DFT results

Q: What does r²SCAN+D3(BJ) give for the F6 K2 Na1 Sc1(100) surface (space group No. 87) (11.9 Å thin film)?
A: The calculated direct gap E_g,dir is 5.666 eV.

Q: What does WC give for Cl1 I4 Rb5 (space group No. 71)?
A: The calculated direct gap E_g,dir is 3.836 eV.

Task: estimate the HSE06 result for the Se2 Te1 Zn3(010) surface (space group No. 9) (18.4 Å thin film).
Answer: calculated direct gap E_g,dir 2.423 eV

Q: What does sX-LDA give for SnPtO4 (space group C2/m)?
A: The calculated direct gap E_g,dir is 3.947 eV.

Task: estimate the r2SCAN result for Ca1 O4 W1 (space group No. 13).
Answer: calculated direct gap E_g,dir 4.012 eV

Q: What does HISS+SOC give for the Be1 Si1 Te4 Tl2(100) surface (space group No. 121) (12.5 Å thin film)?
A: The calculated direct gap E_g,dir is 0.902 eV.

Q: What does HSE06 give for the (110) surface of Ag2PbBr4 (space group C2/m) (12.7 Å film)?
A: The calculated direct gap E_g,dir is 3.557 eV.

Q: What does HSE06 give for the Al1 Ga4 N3 P2(100) surface (space group No. 5) (11.5 Å thin film)?
A: The calculated direct gap E_g,dir is 1.135 eV.

Task: estimate the HSE06 result for the As1 Cu1 Ga2 Se2(010) surface (space group No. 36) (10.3 Å thin film).
Answer: calculated direct gap E_g,dir 1.639 eV

Q: What does HISS give for C2 Cu1 Na1 (space group No. 123)?
A: The calculated direct gap E_g,dir is 2.623 eV and the hole effective mass (harmonic mean over directions) is 1.507 m_0.

Task: estimate the r2SCAN result for the Be1 Br3 Tl1(001) surface (space group No. 12) (10.8 Å thin film).
Answer: calculated direct gap E_g,dir 4.285 eV

Task: estimate the sX-LDA result for the Ag2 Ca1 S4 Sn1(100) surface (space group No. 121) (15.3 Å thin film).
Answer: calculated direct gap E_g,dir 1.996 eV

Task: estimate the r²SCAN+D3(BJ)-ATM result for the (11-20) surface of Ba2Ag2AsSb (space group P-6m2) (4.7 Å film).
Answer: calculated direct gap E_g,dir 1.030 eV

Task: estimate the LDA result for Ag1 Au1 Cl6 Cs2 (space group No. 139).
Answer: calculated direct gap E_g,dir 0.995 eV

Task: estimate the HSE06 result for Cd2 Mg2 S3 Te1 (space group No. 156).
Answer: calculated direct gap E_g,dir 1.054 eV

Task: estimate the HSE06 result for TiFeCoGa (space group F-43m).
Answer: calculated direct gap E_g,dir 1.043 eV

Task: estimate the optPBE-vdW result for the In3 P1 Sb2(010) surface (space group No. 8) (20.1 Å thin film).
Answer: calculated direct gap E_g,dir 0.242 eV

Task: estimate the PBEsol result for the Bi2 Co2 Sc1 Ta1(100) surface (space group No. 31) (8.6 Å thin film) (remark: doubtful: the gap is so narrow that the bands may be crossed or inverted).
Answer: calculated direct gap E_g,dir 0.126 eV

Task: estimate the HISS+SOC result for the Al1 Hf2 Ni2 Sb1(100) surface (space group No. 122) (10.5 Å thin film).
Answer: calculated direct gap E_g,dir 0.257 eV

Task: estimate the HSE06 result for the (001) surface of BaCaPb (space group Pnma) (9.6 Å film).
Answer: calculated direct gap E_g,dir 0.368 eV

Q: What does HSE06 give for I5 Na4 Rb1 (space group No. 12)?
A: The calculated direct gap E_g,dir is 4.557 eV.

Task: estimate the HSEsol result for the Br6 Hg3 Se2 Zr1(001) surface (space group No. 14) (20.3 Å thin film).
Answer: calculated direct gap E_g,dir 2.291 eV

Task: estimate the HSEsol+SOC result for the (11-20) surface of InAlPSb (space group R3m) (6.3 Å film).
Answer: calculated direct gap E_g,dir 0.809 eV

Q: What does r2SCAN give for the O2 Si1(001) surface (space group No. 14) (4.1 Å thin film)?
A: The calculated direct gap E_g,dir is 6.415 eV.
In experiments on bulk O2 Si1 (P42/mnm), the optical gap is 8.75 eV (single crystal, 290 K, optical absorption threshold).

Task: estimate the HSE06 result for the Al5 As1 P4(010) surface (space group No. 8) (3.9 Å thin film).
Answer: calculated direct gap E_g,dir 3.075 eV

Task: estimate the optB88-vdW result for Zr4SnSe10 (space group C2/m).
Answer: calculated direct gap E_g,dir 0.711 eV

Q: What does BEEF-vdW give for the (010) surface of Cd4ZnSe2Te3 (space group Imm2) (4.4 Å film)?
A: The calculated direct gap E_g,dir is 1.655 eV.

Q: What does HSE06 give for the Cd1 Mg1 S1 Se1(100) surface (space group No. 31) (6.2 Å thin film)?
A: The calculated direct gap E_g,dir is 3.316 eV.

Q: What does HSE12 give for the Cs1 I3 Yb1(001) surface (space group No. 62) (8.3 Å thin film) (remark: 4f levels left out)?
A: The calculated direct gap E_g,dir is 5.131 eV.

Task: estimate the r2SCAN result for the (010) surface of Ge2Bi2Se5 (space group Cm) (8.6 Å film).
Answer: calculated direct gap E_g,dir 0.421 eV

Q: What does mTASK give for the Mg1 S2(001) surface (space group No. 205) (15.2 Å thin film)?
A: The calculated direct gap E_g,dir is 3.731 eV.

Q: What does GW (G₀W₀@r²SCAN) give for the Ba1 Ge1 Li2 O4(100) surface (space group No. 121) (5.4 Å thin film)?
A: The calculated direct gap E_g,dir is 5.529 eV.